DFT results

compound & symmetry & measured & method & energy of formation [eV/atom] \\
\hline
Ba3Fe3TaSi2O14 & #150 & - & r2SCAN+U & -2.82 \\
Sr2CoIrO6 & #2 & - & r2SCAN+U & -2.03 \\
ilmenite ZnSnO3 & - & - & r2SCAN meta-GGA & -1.72 \\
KFe(SO4)2 & #12 & formation enthalpy = -2042 kJ/mol (powder, 298 K, high-temperature oxide melt drop solution calorimetry) & r2SCAN+U & -1.79 \\